Calculated properties

According to DFT-PBE, ScTaO₄ (scandium tantalum oxide) (space group Cmmm) (remark: doubtful) has an electron effective mass of 0.88 electron masses.

In experiments on Cd0.25Zn0.75S (alloy, P63mc), the band gap is 3.2 eV (film, optical absorption). According to DFT-PBE, CdZn3S4 (space group P3m1) has a calculated smallest direct gap of 1.481 eV.